Calculated properties

Task: estimate the HSE06 result for monoclinic Al3AsGa3N3P2 (space group Pm) (1 + 1 superlattice) (remark: doubtful: it includes the strain energy of another functional's geometry).
Answer: formation energy per atom -0.57 eV atom⁻¹

Task: estimate the rVV10 result for a two-dimensional structure of NiTe (nickel monotelluride).
Answer: formation energy per atom 0.02 eV atom⁻¹

When IrGe (Pnma) is measured, the formation enthalpy is -66.2 kJ/mol, or -0.343 eV per atom (by direct synthesis calorimetry).
Q: What does LAK give for orthorhombic iridium germanide (IrGe) (space group Pnma)?
A: The formation energy per atom is -0.34 eV atom⁻¹.

Task: estimate the r2SCAN+rVV10 result for cubic intermetallic TiTaNbCo (space group F-43m).
Answer: formation energy per atom -0.01 eV atom⁻¹

Task: estimate the RPA@r2SCAN result for 3R-copper(I) aluminate.
Answer: formation energy per atom -2.37 eV atom⁻¹

Q: What does PBEsol give for monoclinic ordered Mg0.5Zn0.5S0.5Se0.25Te0.25 (space group Pm) (2 + 2 superlattice)?
A: The formation energy per atom is -0.90 eV atom⁻¹.

Task: estimate the rMS-RPBEl result for ZrTiGe (space group P4/nmm) (remark: doubtful: it includes the strain energy of another functional's geometry).
Answer: formation energy per atom -0.80 eV atom⁻¹

Task: estimate the LDA result for trigonal ordered AlSb0.5As0.5 (space group P-3m1) (2 + 2 superlattice) (remark: doubtful: it includes the strain energy of another functional's geometry).
Answer: formation energy per atom -0.12 eV atom⁻¹

Task: estimate the PBEsol result for CuInSeS (space group Pmm2) (1 + 1 superlattice).
Answer: formation energy per atom -0.46 eV atom⁻¹

Q: What does MS2 give for trigonal hafnium carbide (Hf2C) (space group P-3m1) (remark: doubtful: it includes the strain energy of another functional's geometry)?
A: The formation energy per atom is -0.64 eV atom⁻¹.

Q: What does r2SCAN+rVV10 give for cubic intermetallic Mo6RhGa (space group Pm-3) (remark: doubtful: it includes the strain energy of another functional's geometry)?
A: The formation energy per atom is -0.08 eV atom⁻¹.

Q: What does r2SCAN give for tetragonal BLiSe2 (space group I-42d)?
A: The formation energy per atom is -0.68 eV atom⁻¹.

Q: What does r2SCAN give for orthorhombic ordered In0.5Ga0.5P0.5Sb0.5 (space group P2221)?
A: The formation energy per atom is -0.25 eV atom⁻¹.

Q: What does r2SCAN give for monoclinic intermetallic VFe2NiPt (space group P2/m) (1 + 1 superlattice) (remark: doubtful: it includes the strain energy of another functional's geometry)?
A: The formation energy per atom is -0.21 eV atom⁻¹.

Q: What does HSE06 give for orthorhombic ordered ReSTe0.5Se0.5 (space group Imm2) (1 + 1 superlattice) (remark: doubtful: it includes the strain energy of another functional's geometry)?
A: The formation energy per atom is -0.49 eV atom⁻¹.

Q: What does HSE06 give for orthorhombic cobalt nickel indium antimonide (CoNiInSb) (space group Pmn21) (remark: doubtful: it includes the strain energy of another functional's geometry)?
A: The formation energy per atom is 0.02 eV atom⁻¹.

Task: estimate the OFR2 result for trigonal intermetallic Hf2NiCu3Al2 (space group P3m1) (remark: doubtful: it includes the strain energy of another functional's geometry).
Answer: formation energy per atom -0.43 eV atom⁻¹

Task: estimate the N12 result for Sr6SnSiO2 (space group P4/mmm) (1 + 1 superlattice).
Answer: formation energy per atom -1.28 eV atom⁻¹

Task: estimate the PBEsol result for In2SeS (space group P4/nmm) (4 + 4 superlattice).
Answer: formation energy per atom -0.44 eV atom⁻¹

Q: What does PBEsol give for Y2PtAl (space group Amm2)?
A: The formation energy per atom is -0.82 eV atom⁻¹.

Task: estimate the r2SCAN result for orthorhombic ordered YSn0.5Ge0.5 (space group Amm2) (3 + 3 superlattice).
Answer: formation energy per atom -0.91 eV atom⁻¹

Task: estimate the rVV10 result for tetragonal silver scandium sulfide (AgScS2) (space group I-42d).
Answer: formation energy per atom -1.24 eV atom⁻¹

Task: estimate the PET-OMat-S (machine-learned potential) result for orthorhombic BeCd2SSe2 (space group Imm2).
Answer: formation energy per atom -0.63 eV atom⁻¹

Q: What does BLYP give for Zn4S2SeTe (space group I-4) (remark: doubtful: it includes the strain energy of another functional's geometry)?
A: The formation energy per atom is -0.72 eV atom⁻¹.